Formula & Space group & Case & Theory & Remark & Result & experiment \\
\hline
cubic AuCo4Ti & F-43m, cubic & - & TM & doubtful & magnetic moment 0.87 μB/atom & - \\
tetragonal In2Nb5V & I4/mmm, tetragonal & - & HSE06 & - & volume 18.2 Å³/atom & - \\
MnPtCu2 & I4/mmm & - & HSE06 & - & elastic constant C13 117.3 GPa; elastic constant C33 177.2 GPa; elastic constant C44 79.41 GPa; largest spin moment on one atom 4.370 μB; Poisson's ratio (Hill average) 0.323; longitudinal speed of sound in a polycrystal 4.346 km/s & - \\
Y2Si2CN6 & Immm & - & LDA & doubtful: it includes the strain energy of another functional's geometry & energy of mixing from Y2C3N6 and Y2Si3N6 in the C2/m structure 247.2 meV/atom & - \\
cubic AgCo4Nb & F-43m, cubic & - & HSE06 & doubtful & volume 13.8 Å³/atom & - \\
rhombohedral MgSe3TeZn3 & R3m, rhombohedral & - & LDA & - & formation energy -0.71 eV/atom & - \\
SiC & Imm2 & at 16 GPa & GFN1-xTB (tight binding) & - & volume 11.3 Å³/atom & SiC (R3m) at ambient pressure: volume 10.34 Å³/atom (diffraction) \\
trigonal Al3BaGaO8Sr & P3, trigonal & - & PBEsol & - & formation energy -2.89 eV/atom & - \\
Al5AsSb4 & I-4 & - & PET-OMat-S+D3(BJ) (machine-learned potential) & - & bulk modulus 57 GPa & - \\
cubic AgCu2Pt & Fm-3m, cubic & - & PBEsol & without LO-TO splitting & highest zone-center phonon 210 cm-1 & - \\
trigonal As2Bi4S3 & P-3m1, trigonal & - & PET-MAD-S 1.6+D3(BJ) (machine-learned potential) & - & shear modulus (Hill average) 23.22 GPa; Young's modulus (Hill average) 59.41 GPa; elastic constant C11 92.62 GPa; elastic constant C12 30.54 GPa; elastic constant C13 31.00 GPa; elastic constant C33 50.64 GPa & - \\
rhombohedral As2Ga3InP2 & R3m, rhombohedral & - & r2SCAN & - & volume 22.8 Å³/atom & - \\